Computed values

When BaPd(IO3)4 (P1) is measured, the band gap is 1.97 eV (UV-vis diffuse reflectance). Calculations on BaPd(IO3)4 [P1] (on the r2SCAN structure) with HSE06 with spin-orbit coupling yield a calculated band gap of 3.8 eV.
As measured, Lu2O3 (Ia-3) has a band gap of 5.5 eV. With HSEsol, we obtain for bixbyite Lu₂O₃ a calculated band gap of 5.3 eV.
Experimentally, ErFeO3 (Pnma) has a = 5.252, b = 5.576, c = 7.579 Å (orthorhombic distorted perovskite, Pbnm setting, diffraction, on the paper's own axes). Calculations on orthorhombic ErFeO₃ with PBE yield a lattice constant a of 5.629 Å, a lattice constant b of 7.614 Å and a lattice constant c of 5.239 Å.
Experimentally, YNiSb (F-43m) has a = 6.312 Å (diffraction). Calculations on half-Heusler YNiSb with r2SCAN yield a lattice constant a of 6.336 Å.
In the lab, Na5Al3F14 (P4/mnc) shows a = 7.01, c = 10.41 Å (chiolite). Calculations on Na₅Al₃F₁₄ [P4/mnc] with HSE06+D3 yield a lattice constant a of 6.937 Å and a lattice constant c of 10.304 Å.
With BLYP, we obtain for Heusler Ni₂NbAl a formation energy of -0.4 eV/atom.
Calculations on YbCl₂ [Pbca] with r²SCAN0 yield a calculated least direct gap of 4.42 eV.
With HSE06, we obtain for Cd2SnO4 [Pbam] a formation energy of -1.3 eV/atom.
With RPBE, we obtain for inverse spinel NiFe2O4 [Imma] a lattice constant a of 5.969 Å, a lattice constant b of 5.990 Å and a lattice constant c of 8.383 Å.
Calculations on K₃Ta₂AsSe₁₁ [Cc] (on the r2SCAN+rVV10 structure) with mTASK yield a calculated band gap of 2.0 eV.
Calculations on PdGa [P213] with vdW-DF3-opt2 yield a longitudinal speed of sound of 4.61 km/s, a transverse speed of sound of 2.32 km/s and a Debye temperature of 315 K.
With r²SCAN+rVV10, we obtain for Ir₂S₃ [Pbcn] a lattice constant a of 8.476 Å, a lattice constant b of 6.011 Å and a lattice constant c of 6.149 Å.
As measured, PbS (Fm-3m) has a shear modulus of 31.9 GPa (galena, 298 K, isotropic average), a Young's modulus of 70.2 GPa (300 K, from measured sound speeds, ultrasonic pulse-echo), a Poisson's ratio of 0.27 (295 K, Voigt-Reuss-Hill average of measured elastic constants), a C11 of 127 GPa (rock salt, 300 K) and a C12 of 28.9 GPa (galena, 298 K). With SCAN, we obtain for rocksalt PbS an isotropic shear modulus of 33.3 GPa, an isotropic Young's modulus of 83.4 GPa, an isotropic Poisson's ratio of 0.251, an elastic constant C11 of 138 GPa, an elastic constant C12 of 14.7 GPa and an elastic constant C13 of 14.7 GPa.
With r²SCAN0, we obtain for alpha-KNO₃ [Pnma] an electronic permittivity of 2.01.
With HSE06, we obtain for Li₃BO₃ [P2₁/c] a calculated band gap of 7.2 eV.
As measured, ErSi2 (P6/mmm) has a = 3.78 Å (hexagonal). Calculations on ErSi2 [P6/mmm] with r2SCAN yield a lattice constant a of 4.052 Å and a lattice constant c of 3.901 Å.